- SrTiO3 (space group P4mm), at 3 GPa: HSEsol calculated E$_{gap}$ 3.3 eV; vs measured: SrTiO3 (cubic perovskite, Pm-3m) at ambient pressure: band gap 3.2 eV
- GeSn5N8 (space group Pm): DFT-PBE (remark: doubtful: the gap is so narrow that the bands may be inverted) hole effective mass (harmonic mean over directions) 2.608 m_e
- MgO (space group Fm-3m), +0.8% biaxial strain in the (001) plane: DFT-PBEsol softest optical mode frequency at q = 0 (negative if unstable) 367.8 cm^-1, mean clamped-ion dielectric constant 3.179, polarization-averaged long-wavelength refractive index 1.783, birefringence (n$_{e}$ − n$_{o}$) -0.008; vs measured: unstrained MgO (Fm-3m): electronic permittivity 3.01, refractive index 1.737 (polycrystal, at 587.6 nm, hot-pressed, Irtran 5)
- CuSn$_{2}$CdO$_{4}$ (space group Pm): DFT (LDA) calculated density 6.134 g/cc, nearest-neighbor distance averaged over all atoms 2.022 angstrom, cell length a 4.918 angstrom, unit cell dimension b 3.826 angstrom, c-axis length 7.237 angstrom, interaxial angle β in the conventional cell 108.4 deg
- Al3B5As8 (space group P3m1): MACE-MPA-0 (machine-learned potential) (remark: doubtful: it includes the strain energy of another functional's geometry) heat of formation 0.2 eV/atom
- half-Heusler DyNiSb: DFT-r2SCAN density of states within about 0.2 eV of the Fermi energy 2.439 states/eV per atom, average band velocity magnitude at E$_{F}$ 0.347 10⁵ m/s, spin polarization ratio near the Fermi energy -97.28 %, highest spin moment of any atom 4.914 μB
- InGa$_{2}$P$_{3}$ (space group I$\bar{4}$m2), under uniaxial strain of -1.2% in the [100] direction: MACE-MPA-0 (machine-learned potential) cell volume per atom 23 Å³/atom
- FeCo3 (space group Cmmm), +2.4% biaxial strain in the (001) plane: DFT-PBEsol cell volume per atom 11 Å³/atom
- ordered W$_{0.5}$Mo$_{0.5}$S$_{2}$ (space group Pm): GW (G0W0 from PBE) calculated smallest valence-to-conduction band gap at the same k-point 2.024 eV; vs measured: W0.5Mo0.5S2 (alloy, P63/mmc): smallest direct gap 1.85 eV (photoluminescence)
- NaVO2F2 (space group P21/m): PBE+U cell length a 6.569 angstrom, unit cell dimension b 3.570 angstrom, c-axis length 7.319 angstrom, interaxial angle β in the conventional cell 109.6 deg
- TaAs (space group I4$_{1}$md): DFT-PBEsol (remark: without LO-TO splitting) top zone-centre optical mode 256 cm^-1; vs measured: highest zone-centre phonon 261 cm⁻¹ (at room temperature, by polarised Raman scattering, on a single crystal)
- Ba$_{2}$ZrTiSe$_{6}$ (space group Pmm2), under 6 GPa: DFT (LDA) cell volume per atom 24 Å³/atom